crystal	symmetry	system	method	remark	electron effective mass [m_0]	experiment
zinc oxide	-	(0001)-plane biaxial strain: +3.6%, cell clamped out of plane	GLLB-SC	-	0.22	unstrained ZnO (P63mc): electron mass 0.3 m_e
2H-germanium carbide	-	at 4.5 GPa	TPSS	-	0.33	-
InAl2AsSb2	I-4m2	-	AM05	-	0.06	-
aluminum arsenide	-	(110) plane strained biaxially by -0.8%	DFT-r2SCAN	doubtful: the result may have an error that comes from the set-up or the analysis	0.32	unstrained AlAs (F-43m): electron mass 0.35 m_e (density-of-states, approximate)
wurtzite zinc sulphide	-	(0001)-plane biaxial strain: -3%, cell clamped out of plane	PBEsol+D3	-	0.19	unstrained ZnS (P63mc): electron mass 0.28 m_e (experimental value quoted from Madelung's 1992 compilation)
cesium calcium hydride	Pm-3m	-	DFT-PBE	-	0.47	-
wurtzite ZnSe	P63mc	-	DFT-PBEsol	-	0.10	ZnSe (cubic, F-43m): electron mass 0.16 m_e
3C-silicon carbide	F-43m	uniaxial [110] strain of -1.6%	DFT-r2SCAN	-	0.29	unstrained SiC (cubic, F-43m): electron mass 0.345 m_e (average mass at X valley)
Li2PdO2	Immm	-2.25% [010] uniaxial strain, lateral dimensions fixed	DFT-PBE	-	0.81	-
AgNCO	R3m	at the lattice parameters of NaNCO	TASK	-	0.64	-
YAlN2	P3m1	(0001) plane strained biaxially by -1%	DFT (LDA)	-	0.27	-
sodium hydride	Fm-3m	-	PBEsol+D3	-	0.45	-